First-principles data

r²SCAN+rVV10 gives sodium bromate in P213 a net magnetization of 0.00 μB per atom.

r²SCAN+rVV10 gives a (001)-oriented SnGeSeS surface in P21/m an IP of 4.95 eV.

r2SCAN predicts that a (321)-oriented La3Cu3Bi2Sb2 surface in I213 (remark: may be polar) has an E_surf of 1.03 J/m^2.

r2SCAN gives CaAu4Zn2 in I4/mmm a ρ(300 K) for 8 nm × 8 nm wire from r2SCAN of 35.4 μΩ cm.

r2SCAN gives Ru2IrZnSi2 in P-3m1 a mass per unit volume of 11.25 g/cm³, a decomposition energy (negative if stable) of -5 meV/atom, a cohesive energy (E_coh) of 5.64 eV/atom and a density of states at the Fermi energy of 0.19 per eV per atom.

an independent-particle absorption spectrum (r²SCAN, shifted to HSE06's gap) predicts that ScPSe4 in C2/m has a theoretical optical absorption edge minus bandgap of 0.54 eV.

r2SCAN predicts that a (100)-oriented AgAu2Ge2Si3P6 surface in I-42m has an E_surf of 1.05 J/m^2.

Boltzmann equation in r²SCAN predicts that ZnBe2S3 in Imm2 (temperature: 300) has a Tr(κL)/3 (r2SCAN, T = 300 K) of 29.3 W/m·K, a lowest directional κL at 300 K (r2SCAN, phonon BTE) of 25.88 W/m·K, a lattice thermal conductivity anisotropy ratio κ_max/κ_min at 300 K (BTE, r2SCAN) of 1.36, a ⟨Γ/ω⟩ (phonon BTE, r2SCAN, 300 K) of 0.60 % and a relative coherence contribution to the lattice thermal conductivity at 300 K (BTE, r2SCAN) of 0.39 %.

r²SCAN+U predicts that the (10-17) surface of NiSnO3 in R3c (remark: may be polar) has an E_surf of 1.96 J/m^2.

r2SCAN predicts that V3B7 in P6/m has a heat of formation of -0.67 eV/atom.

r²SCAN+rVV10 gives HfTaTe in P4/nmm a mass per unit volume of 11.78 g/cm³, a decomposition energy (negative if stable) of 26 meV/atom, a cohesive energy (E_coh) of 6.36 eV/atom and a density of states at the Fermi energy of 0.57 per eV per atom.

HSE06+D3 predicts that Nb2S3 in R-3m has a volume per atom of 16.7 Å³/atom.

HSE06 predicts that AgCuInGaTe4 in I-4 has a theoretical minimum direct energy gap of 1.11 eV.

r²SCAN+U predicts that the (210) face of K5CuO2(O2) in P212121 (remark: perhaps lowered by a distortion) has an E_surf of 0.30 J/m^2.

r2SCAN predicts that Os2Al3 in I4/mmm has a shear modulus G of 131 GPa and a Young modulus of 328 GPa.

HSE06 predicts that ScInSe2 in R-3m has a theoretical minimum direct energy gap of 1.39 eV and a theoretical band gap with SOC of 0.39 eV.

r²SCAN with the gap of HSE06, with independent particles gives Li2HfMoO6 in R3 (gap: HSE06, wavelength: 248, period: 100, width: 30, height: 150) a refractive index n of the film at 248 nm of 3.03 and an extinction coefficient k of the film at 248 nm of 1.56.

G0W0@r²SCAN gives K2SnNb3O9 in Pmm2 a G0W0 band narrowing at the Fermi level (r2SCAN starting point) of 5 %, an occupied band width W_occ (G0W0 starting from r²SCAN) of 0.55 eV and a Z(EF) from r2SCAN-based G0W0 of 0.63.

r²SCAN+rVV10 gives a (001)-oriented stannous selenide surface in P41212 an IP of 4.64 eV. Measurements on SnSe (orthorhombic (GeS-type, Pnma)) find an ionisation energy of 4.92 eV ((100) face, XPS secondary cut-off).

PBEsol gives Na2Sr2N in P-3m1 a square-wire resistivity ρ (w = 8 nm, T = 300 K) of 18.9 μΩ cm.

r²SCAN+rVV10 gives BiSiSe3 in R-3 a theoretical energy band gap of 1.04 eV.

r2SCAN gives CsPt9AgGeAs2 in Amm2 a shear modulus G of 43 GPa and a Young modulus of 111 GPa.

r²SCAN+rVV10, from the optical spectrum predicts that BaLaZrTiN4 in P4mm has a Drude plasma energy ħω_p of 3.05 eV.

r²SCAN+U predicts that Li6Mg3CrGe2O12 in P1 has a lowest Γ-point optical vibrational wavenumber of 104 cm^-1.